Simulation summary

formula, space group, system, functional, remark, result, expt.
ZrTiN2, C2/m, -, PET-OMAD-S (machine-learned potential), -, V/N 11 Å3/atom, -
CoNiGe2, "Pmn21, no. 31", -, LDA, -, average DOS within approximately ±0.2 eV of the Fermi level 0.371 states/eV per atom, -
AgIn3O2, R-3m, -, PBEsol, -, lowest optical-branch frequency at the BZ center (negative for an imaginary mode) -81.29 cm^-1, -
fcc palladium, -, -, LDA, -, incompressibility 227 GPa, bulk modulus 181 GPa
InAlN2, "P3m1, no. 156", +1% biaxial strain in the (0001) plane, PBEsol, doubtful, "relative permittivity ε_r (electronic contribution, averaged over directions) 6.372", -
PtNi5Si3, "Amm2, no. 38", +2.4% biaxial strain in the (001) plane, PBEsol, -, average DOS within approximately ±0.2 eV of the Fermi level 0.261 states/eV per atom; energy difference ΔE with respect to the unstrained lattice 9.370 meV per atom; mean in-plane stress (negative in compression) 5.395 GPa, -
CdPtCl6, R-3m, -, rev-vdW-DF2, -, V/N 29 Å3/atom, -
SrNi2ZrO6, "P4/mmm, no. 123", at 12 GPa, PBEsol, -, theoretical E_gap 0.0 eV, -
BaSrHf2O6, "Imm2, no. 44", -, HSE06, -, theoretical E_gap 5.4 eV, -
CuCr2S4 (copper thiochromite), "Fd-3m, no. 227", -, LDA, -, net magnetic moment μ 0.7 μB/atom, net moment 0.714 μB/atom
W2S3Te, Imm2, -1.2% biaxial strain in the (010) plane, PBE+D3(BJ), -, d_max from W to its first coordination shell 2.716 Å; (010) out-of-plane strain 0.470 %, -
YSc2In2N5, R3m, -, LDA, -, orientationally averaged effective hole mass (harmonic average) 0.406 m0, -
In3GaS4, "I-42m, no. 121", -, MACE-MPA-0 (machine-learned potential), -, V/N 26 Å3/atom, -
NbMoN2, "P-3m1, no. 164", -1% biaxial strain in the (10-10) plane, PET-MAD-S 1.6 (machine-learned potential), -, V/N 10 Å3/atom, -
monoclinic dicopper tin trisulfide, -, +1.6% biaxial strain in the (100) plane, PBE+D3, -, energy difference ΔE with respect to the unstrained lattice 4.429 meV per atom; mean in-plane stress (negative in compression) 2.150 GPa, -
VF2Cl, "P4/mmm, no. 123", -, PBE+U, -, maximum local spin moment 1.827 Bohr magnetons, -
Li9P2N, "R-3m, no. 166", +1.5% biaxial strain in the (10-10) plane, GLLB-SC, -, orientationally averaged effective hole mass (harmonic average) 1.079 m0, -
Cd2SeTe, R3m, "+2.4% biaxial strain in the (0001) plane, other dimensions held", HSEsol, -, theoretical E_gap 0.8 eV, -
Mo5Ag, "P2/m, no. 10", -1% uniaxial strain along [001], EAM (force field), -, V/N 16 Å3/atom, -
PtPd, Imma, -, r2SCAN, -, energy difference ΔE with respect to the R-3m ordered configuration 5.377 meV per atom, -
ZrTiS4, "P-3m1, no. 164", -, r2SCAN, -, theoretical E_gap 0.3 eV, -
Na2HCl, R-3m, -, PBE0@PBE, -, theoretical minimum direct band gap 5.910 eV, -
WMoO6, "Pm, no. 6", -, LDA, -, ΔH_f -2.4 eV/atom, -
Zn5S3Se2, "R3m, no. 160", +1% uniaxial strain along [1-100], PBE, -, mean strain normal to the load axis -0.283 %, -
VTiCN, R3m, +1.2% uniaxial strain along [0001], r2SCAN, -, cell length a 2.960 Å; lattice parameter c 14.79 Å; volumetric mass density 5.541 g/cm³; mean NN distance 2.089 Å; shortest V–X distance (X in the first shell) 2.061 Å; d_max from V to its first coordination shell 2.121 Å, -
rock-salt titanium nitride, -, +1% uniaxial strain along [001], MEAM (force field), -, lowest optical-branch frequency at the BZ center (negative for an imaginary mode) 439.4 cm^-1, -
HfTaC2, "R-3m, no. 166", -, PBE, -, V/N 12 Å3/atom, -
InVC2, "P3m1, no. 156", P3m1 order with 50% unlike pairs, SevenNet-l3i5 (machine-learned potential), doubtful: a label or description may not fit the structure that was computed, ΔE relative to the P3m1 ordered structure (20% unlike pairs) 86.48 meV per atom, -
SnSi2CGe2, "P3m1, no. 156", at 15 GPa, PBEsol, -, average DOS within approximately ±0.4 eV of the Fermi level 0.217 states/eV per atom, -
Fe3BiO8, "R-3m, no. 166", -, PBE, -, theoretical E_gap 0.0 eV, -
V2CP, "P4/mmm, no. 123", -, PET-MAD-S 1.6 (machine-learned potential), -, VRH shear modulus G 102.0 GPa; polycrystalline Young's modulus (Hill) 265.2 GPa; elastic stiffness coefficient c11 345.2 GPa; elastic stiffness coefficient c12 219.7 GPa; elastic stiffness coefficient c13 94.14 GPa; elastic stiffness coefficient c33 477.5 GPa, -
NiAgCu2, "Pmm2, no. 25", -, PBEsol, -, V/N 12 Å3/atom, -